Simulation summary

Within r²SCAN, the (11-20) surface of hexagonal diamond Si (P63/mmc) (7.7 Å film, hydrogen-capped) is found to have a valence band maximum below the vacuum level of 5.06 eV.

A neutral v_Mg center (site 2 of 3) in monoclinic MgSnO2 (Pm) (24-atom supercell, referenced to the pure elements) was studied in rev-vdW-DF2, where its defect formation energy equals 4.62 eV.

Within GGA-PBE, a neutral Hf vacancy in HfZr2TiSi4 (Pm) (32-atom cell, from the pure elements) (remark: doubtful: it includes the strain energy of another functional's geometry) is found to have a defect formation energy of 3.65 eV.

A neutral Tl_Ni center in tetragonal Ni2TlS2 (I4/mmm) (periodic cell with 25 atoms) was studied in r²SCAN, where its N(E) within ~0.4 eV of EF equals 0.753 states/eV per atom.

Within r2SCAN+rVV10, the (111) surface of L12 TiNi3 (Pm-3m) (8.2 Å film) is found to have a N(E) within ~0.2 eV of EF of 0.925 states/eV per atom.

Within GGA-PBE, tetragonal NbCo2Al(110) surface (P4/mmm) (t_film = 4.0 Å) is found to have a WF of 4.16 eV.

A C_N center (site 4 of 6) in monoclinic InAlN2 (Cm) (1/18 substitution) was studied in PBE0 (remark: doubtful), where its calculated largest gap near EF equals 1.601 eV. Measurements on Al0.5In0.5N (alloy, wurtzite, P63mc) find an optical gap of 2.56 eV (film, sputtered on sapphire, degenerate n-type 10^20-10^21 cm-3, Burstein-Moss shifted).

monoclinic Nb2Pt2SSe7 (Pm) was studied in GGA-PBEsol (remark: doubtful: it includes the strain energy of another functional's geometry), where its formation energy equals -0.56 eV per atom.

Within r²SCAN, Co substituting for Ni in NiCu2 (Fm-3m) (1 in 8) (remark: doubtful: the moment doesn't fit the electron count, so bands are partly filled on this k-mesh) is found to have a calculated E_LUMO − E_HOMO of 0.000 eV.

Within GGA-PBEsol, a Si_As center in orthorhombic In3P2As (Imm2) (x_Si = 11.1%) (remark: doubtful) is found to have a total spin moment ms of the cell of 0.215 Bohr magnetons and a max. atomic spin moment ms of 0.026 Bohr magnetons.

triclinic Nb2RuWO8 (P-1) was studied in MACE-MPA-0 (machine-learned potential), where its VRH shear modulus G equals 75.60 GPa, its VRH Young's modulus equals 204.6 GPa, its highest Γ-point phonon frequency of the simulation cell equals 597.3 cm⁻¹, its VRH Poisson's ratio equals 0.353, its longitudinal wave velocity of the polycrystalline aggregate equals 6.635 km/s and its polycrystalline transverse sound velocity equals 3.164 km/s.

Within GGA-PBE, the (10-11) surface of Ga3Ge2 (R-3m) (5.3 Å film) (remark: doubtful) is found to have a N(E) within ~0.2 eV of EF of 0.512 states/eV per atom.

Within GGA-PBEsol, In4ScAlAs5N (P3m1) is found to have a mass density of 5.115 g/cm3, a ⟨dNN⟩ of 2.442 angstrom, an a-axis lattice constant of 4.118 angstrom, a c-axis lattice parameter of 20.33 angstrom, a mean nearest-neighbor distance dNN(N) of 1.862 angstrom and a mean nearest-neighbor distance dNN(As) of 2.567 angstrom.

A neutral v_Ge center (site 6 of 6) in trigonal Ge3Si (P3m1) (Ge-rich environment, 32 atoms per supercell) was studied in GGA-PBE (remark: doubtful), where its defect formation energy equals 2.26 eV.

Within MACE-MPA-0 (machine-learned potential), rhombohedral CdInAlO4 (R3m) is found to have a formation energy of -2.03 eV per atom.

A neutral S vacancy (3-fold site) in a sheet of Sc4S3Se3 (20-atom cell) was studied in GGA-PBE (remark: doubtful), where its WF equals 4.77 eV.

Within GGA-PBEsol, the (001) surface of scheelite-type PbWO4 (I41/a) (8.9 Å film) is found to have a CBM depth below vacuum of 4.03 eV.

tetragonal Pb3Se2Te(110) surface (I4/mmm) (t_film = 12.5 Å) was studied in GGA-PBE (remark: doubtful: it includes the strain energy of another functional's geometry), where its γ_surf equals 0.07 J m-2.

Within PBE0@PBE, the (010) surface of In2AlGaP4 (Cm) (4.0 Å film) is found to have a CBM depth below vacuum of 3.05 eV.

Within GGA-PBE, CdI2-type NiTe2(11-20) surface (t_film = 3.9 Å) is found to have a WF of 4.36 eV. When NiTe2 (P-3m1) is measured, the work function is 4.5 eV (single crystal, (0001) face, 300 K, low-energy cutoff in two-photon photoemission).

Within HSE, a Ge_N center (site 2 of 4) in α-Si3N4 (P31c) (1/16 substitution) (remark: doubtful: the run may have ended in a false, metastable or unconverged electronic or spin state) is found to have a calculated largest gap near EF of 2.172 eV, a calculated E_LUMO − E_HOMO of 0.000 eV, a total spin moment ms of the cell of 0.000 Bohr magnetons and a max. atomic spin moment ms of 0.000 Bohr magnetons. Experimentally, undoped Si3N4 (P31c) has an optical gap of 5.6 eV (powder, diffuse reflectance edge).

A Bi_Sn center in cubic SnSi3C4 (P-43m) (1/8 substitution) was studied in revPBE+D3(BJ), where its calculated largest gap near EF equals 1.779 eV and its calculated E_LUMO − E_HOMO equals 0.000 eV.

monoclinic GaAl2Sb3 (Cm) was studied in GGA-PBEsol, where its separation of the closest pair of atoms equals 2.652 angstrom.

Within GGA-PBEsol, rhombohedral SrPtZnGa(11-20) surface (R3m) (t_film = 4.4 Å) is found to have a ⟨dNN⟩ of 2.628 angstrom, a film thickness measured between the outermost atomic centers of 2.790 angstrom and a separation of the closest pair of atoms of 2.472 angstrom.

Co3RuSi4 (R3) was studied in GGA-PBEsol, where its max. atomic spin moment ms equals 0.254 Bohr magnetons.

monoclinic Pd2Ni3 (C2/m) was studied in PET-OMat-S (machine-learned potential), where its lowest q = 0 optical phonon frequency ν_opt (minus sign if imaginary) equals 104.4 cm⁻¹.

Within MACE-MPA-0 (machine-learned potential), a Cu_Fe center in cubic Fe (Fm-3m) (1/27 substitution) is found to have a ΔE_sub of 0.42 eV.

Within PET-OMat-S (machine-learned potential), zinc-blende CdS(110) surface (F-43m) (t_film = 8.2 Å) is found to have a γ_surf of 0.34 J m-2.

Al substituting for Ti in Sr2TiMoO6 (I4/m) (1 in 4) was studied in GGA-PBEsol, where its N(E) within ~0.4 eV of EF equals 0.319 states/eV per atom.

A neutral Ga_Al center (site 2 of 2) in monoclinic Ga3AlSb4 (Pm) (32-atom supercell, referenced to the pure elements) was studied in LDA (remark: doubtful: it includes the strain energy of another functional's geometry), where its defect formation energy equals 0.10 eV.

rhombohedral InGaAsSb(11-20) surface (R3m) (t_film = 6.6 Å) was studied in GGA-PBE, where its γ_surf equals 0.47 J m-2.

trigonal Li2ZrN2 (P-3m1) was studied in GGA-PBEsol, where its calculated minimum direct energy gap equals 2.360 eV.